Simulation summary

r²SCAN predicts that the (10-11) surface of Pd4Ag in R-3m (7.1 Å film) has a surface energy of 1.66 J/m2.
rev-vdW-DF2 gives neutral Mg on the Au site (9-fold site) in SrMg<sub>6</sub>Au<sub>4</sub> in P-6m2 (33-atom supercell, referenced to the pure elements) (remark: doubtful: it includes the strain energy of another functional's geometry) a defect formation energy of 2.63 eV.
HSE predicts that germanium dioxide (GeO<sub>2</sub>) in Pnma has a computed band gap of 5.06 eV. Measurements on GeO2 (rutile, P42/mnm) find an optical gap of 5.35 eV (direct-allowed transition).
EAM (force field) predicts that FeCoPt<sub>2</sub> in I4/mmm has a lowest optical phonon at the zone centre (negative if imaginary) of 92.15 cm⁻¹.
HLE16 predicts that an Y-for-Ca substitution in beta-CaB<sub>2</sub>H<sub>8</sub> in P4<sub>2</sub>/m (substitution level 1/4) has a net spin moment of the cell of 1.001 μB and a largest spin moment on one atom of 0.719 μB.
SG4 predicts that a (110) slab of SrAuAg in Pnma (4.0 Å slab) has a work function of 2.91 eV.
r²SCAN predicts that a (100) slab of Zr<sub>2</sub>ZnN in Cmcm (8.1 Å slab) has a density of states within about 0.2 eV of the Fermi level of 0.639 states/eV per atom.
r²SCAN predicts that RbKMn<sub>2</sub>Cl<sub>6</sub> in Cmmm has a volume of 25.3 Å³/atom.
GGA-PBEsol predicts that a (010) slab of HfNbNiSi<sub>2</sub> in C2/m (5.7 Å slab) has a density of states within about 0.2 eV of the Fermi level of 0.863 states/eV per atom.
HSE predicts that the (110) surface of Nb5Se4 in I4/m (20.9 Å film) has a computed band gap of 0.00 eV. In experiments on bulk Nb5Se4 (I4/m), the band gap is 0 eV (a metal, no gap).
GGA-PBEsol predicts that a (11-20)-oriented slab of GdCuO<sub>2</sub> (ca. 7 Å thick, in the ordered crystal's own setting, outermost Gd sites occupied by Ga) has a largest spin moment on one atom of 6.846 μB.
r²SCAN predicts that RhPt<sub>8</sub> in I4/mmm has a lattice constant a of 8.332 Å, a lattice constant c of 3.920 Å, a density of 20.30 g/cm³, a mean distance to the nearest neighbour of 2.758 Å and a mean distance from Pt to its 12 nearest neighbours of 2.777 Å.
r²SCAN gives a (110) slab of AuAg<sub>5</sub> in P4/mmm (8.1 Å slab) (remark: doubtful) a density of states within about 0.2 eV of the Fermi level of 0.307 states/eV per atom.
HSE gives Zr<sub>2</sub>PdAl<sub>3</sub> in P6<sub>3</sub>/mmc a density of states within about 0.4 eV of the Fermi level of 0.681 states/eV per atom.
r²SCAN gives La<sub>5</sub>AgIn<sub>4</sub> in P4/mmm a density of states within about 0.2 eV of the Fermi level of 0.774 states/eV per atom.
MACE-MPA-0 (machine-learned potential) predicts that the (110) surface of HfTiSe4 in Imma (10.3 Å film) has a surface energy of 0.28 J/m2.
r²SCAN predicts that a (10-10) slab of MoPt<sub>5</sub> in P-62m (16.6 Å slab) has a surface energy of 2.07 J/m2.
HSE gives Pt<sub>5</sub>Sn<sub>2</sub> in P4/mmm a density of states within about 0.4 eV of the Fermi level of 0.177 states/eV per atom.
r²SCAN predicts that neutral Nb on the Ru site in Nb<sub>6</sub>RuIn in Pm-3 (simulation box of 32 atoms) has a density of states within about 0.4 eV of the Fermi level of 0.704 states/eV per atom.
HSE06+D3(BJ) predicts that neutral Se on the W site (next to 3 S and 3 Se) in W<sub>2</sub>SSe<sub>2</sub>Te in P3m1 (simulation box of 24 atoms) (remark: doubtful) has a computed widest gap near the Fermi level of 0.571 eV.
HSE predicts that a Hf-for-vanadium substitution in copper(II) orthovanadate (Cu<sub>3</sub>V<sub>2</sub>O<sub>8</sub>) in P-1 (substitution level 1/4) has a computed widest gap near the Fermi level of 1.856 eV, a computed gap between filled and empty levels of 1.856 eV and a largest spin moment on one atom of 0.786 μB. Experiment gives undoped Cu3V2O8 (P-1) a band gap of 2.18 eV (powder, diffuse reflectance).
r2SCAN+rVV10 predicts that a neutral missing Ti atom in TiWRu<sub>3</sub>Co<sub>3</sub> in P4mm (simulation box of 32 atoms) has a density of states within about 0.4 eV of the Fermi level of 1.111 states/eV per atom.
AM05 predicts that TiNi<sub>3</sub>Al<sub>6</sub> in Amm2 (remark: doubtful: it includes the strain energy of another functional's geometry) has an energy of mixing from Ti2Al3 and Ni2Al3 in the I4/mmm structure of 63.68 meV/atom.
HSE gives a neutral missing Fe atom in Hf<sub>6</sub>FeNi in C2/m (32-atom supercell, referenced to the pure elements) (remark: doubtful: it includes the strain energy of another functional's geometry) a defect formation energy of 0.12 eV.